Calculated properties

InAlSb2 (P2/m) was studied in r²SCAN, where its density of states within about 0.2 eV of the Fermi energy equals 0.478 states/eV per atom and its average electron speed at the Fermi level equals 8.365 10⁵ m/s.
As measured, unstrained PdSi (Pnma) has a volume of 14.65 Å³/atom (diffraction). Within HSE06, MnP-type PdSi (No. 62) ((001) biaxial strain, ε = -2%) is found to have an average volume per atom of 14.3 Å3/atom.
Within LDA, MoTiGe (No. 59) is found to have a density of states within about 0.2 eV of the Fermi energy of 0.635 states/eV per atom.
ScAsO$_{4}$ (No. 60) was studied in HSE06, where its calculated electronic band gap equals 5.70 eV.
fcc Al (-2.4% [111] uniaxial strain) was studied in PBEsol+D3 (remark: doubtful: the k-mesh, or the interpolation on it, may be too coarse), where its energy relative to the unstrained structure equals 4.165 meV per atom and its uniaxial tensile stress (negative in compression) equals -3.843 GPa.
Experimentally, HInO2 (Pmn21) has a volume of 9.80 Å³/atom (diffraction). Within PBEsol, HInO2 (R3m) is found to have an average volume per atom of 10.8 Å3/atom.
AuPt (No. 129) (2/2 superlattice) was studied in WC+SOC, where its density of states within about 0.4 eV of the Fermi energy equals 0.781 states/eV per atom.
Al$_{3}$VZr$_{2}$ (No. 166) was studied in MS2, where its density of states within about 0.2 eV of the Fermi energy equals 0.742 states/eV per atom, its spin polarisation in the vicinity of the Fermi level equals -3.85 % and its highest spin moment of any atom equals 1.178 μ_B.
B19 PtTi (No. 51) ((001) biaxial strain, ε = -2%) was studied in EAM (force field), where its energy relative to the unstrained structure equals 8.415 meV per atom and its mean in-plane stress (negative in compression) equals -4.166 GPa.
Within PBEsol, AgRuMgSi (No. 216) is found to have a lowest Γ-point phonon frequency excluding acoustic modes (imaginary reported as negative) of 130.0 cm^-1 and an electronic mean free path ℓ at 300 K of 5.857 nm.
Within optB88-vdW, La2RuC (Immm) is found to have an average volume per atom of 26.2 Å3/atom.
Within HSE06, ZnIn2Se4 (P-42m) is found to have a formation energy from the elements of -0.73 eV per atom.
SnAgZr$_{4}$C$_{2}$ (No. 187) was studied in HSE06, where its calculated electronic band gap equals 0.00 eV.
Within MS-PBEl, VTa$_{2}$CN$_{2}$ (No. 6) is found to have an average volume per atom of 10.9 Å3/atom.
Within r²SCAN, GaInPAs (No. 160) ((0001) biaxial strain, ε = -1.5%) is found to have an average volume per atom of 23.7 Å3/atom.
Within HSE06, SnBa$_{2}$Ge (No. 38) is found to have an average volume per atom of 36.6 Å3/atom.